Ge3Si2C [I-4m2, tetragonal], biaxially strained by +1% in the (001) plane by MVS -> calculated energy gap 0.00 eV
ZnTi2Ge3 [Amm2, orthorhombic], +2% (100) biaxial strain, out-of-plane dimension fixed by GGA-PBEsol -> calculated energy gap 0.00 eV
Ga2SeS [Pmn21, orthorhombic] by HSE06 -> calculated energy gap 2.32 eV
SiGeCl4 [Pmn21, orthorhombic], biaxially strained by +1% in the (100) plane by HSE06+D3 -> calculated energy gap 2.91 eV
B2 FeCo [Pm-3m, cubic], biaxially strained by +2.4% in the (110) plane by HSE06 -> calculated energy gap 0.00 eV; vs expt.: unstrained FeCo (phase not stated): band gap 0 eV (metallic, no gap)
Cd4S3Se [Cm, monoclinic] by revM06 -> calculated energy gap 3.30 eV
half-Heusler IrTaGe, biaxially strained by +2% in the (110) plane by rSCAN -> calculated energy gap 1.08 eV; vs expt.: unstrained IrTaGe (cubic half-Heusler (LiAlSi-type), F-43m): band gap 1.64 eV (ceramic, 300 K, UV-vis diffuse reflectance)
Nb2WMo2 [I4/mmm] by HSE03 -> calculated energy gap 0.00 eV
GaBNAs [P-6m2], at 2 GPa by LDA -> calculated energy gap 0.00 eV
CSe2 [Cmce, orthorhombic], under 6 GPa by HSE06+D3 -> calculated energy gap 1.62 eV
Sr2GeO4 [I4/mmm, tetragonal], biaxially strained by +1% in the (001) plane by HSE06 -> calculated energy gap 4.49 eV
SrBi2O4 [C2/m], -2% uniaxial strain along [001] by HSE06+D3(BJ) -> calculated energy gap 3.69 eV
rocksaline MoMgN2, sheared by +2.25% between the [0001] and [11-20] axes by vdW-DF -> calculated energy gap 0.73 eV
Sn2AlGaRh4 [Pmmm, orthorhombic] by WC -> calculated energy gap 0.00 eV
RuW2AlN4 [P3m1] by r2SCAN+SOC -> calculated energy gap 0.00 eV
In2HgSe2 [R-3m, rhombohedral] by LDA (remark: doubtful: it relaxed to a cell whose proportions differ from the given one's by over 8%) -> calculated energy gap 0.00 eV
Cu2AgAsTe4 [I-42m, tetragonal] by PBEsol+D3 -> calculated energy gap 0.00 eV
Si3GeO8 [P-4, tetragonal] by HSE06 -> calculated energy gap 7.19 eV
InGaSSe [P63mc], +2.25% shear strain between [1-100] and [0001] by LDA (VWN) -> calculated energy gap 0.62 eV
Pd3Pt4Si [I4/mmm, tetragonal] by LDA -> calculated energy gap 0.00 eV
Cu3K2CsAs2 [R-3m, rhombohedral], under 2 GPa by r2SCAN+SOC -> calculated energy gap 1.07 eV
W2SiGe3 [Amm2, orthorhombic] by GGA-PBEsol -> calculated energy gap 0.00 eV
Al3NiCo2 [C2/m, monoclinic], -4.5% (001) biaxial strain, out-of-plane dimension fixed by HSE06 -> calculated energy gap 0.00 eV
In2Au4SbBi [Fmmm, orthorhombic] by HSE06 -> calculated energy gap 0.00 eV
Mg3BN3 [P63/mmc], at 4 GPa by GGA-PBEsol -> calculated energy gap 1.32 eV
Sn3PdSr [Fmm2, orthorhombic] by HISS -> calculated energy gap 0.00 eV
Al2S2ClBr [Cm, monoclinic], +2.4% (010) biaxial strain, out-of-plane dimension fixed by HSE06+D3 -> calculated energy gap 4.45 eV
6H-SiC, biaxially strained by +1% in the (10-10) plane by LC-ωPBE -> calculated energy gap 7.69 eV; vs expt.: unstrained SiC (6H, P63mc): band gap 3.05 eV
SnSc2Se4 [C2/m, monoclinic] by LDA (VWN) -> calculated energy gap 0.15 eV
CuLa2Ba [P4mm, tetragonal] by AM05 -> calculated energy gap 0.00 eV
Ti2Ge5C7 [R3m, rhombohedral] by optPBE-vdW -> calculated energy gap 0.87 eV
GaCuCaSr [Amm2, orthorhombic], in the SrCaPdGa lattice by HSE06 -> calculated energy gap 0.00 eV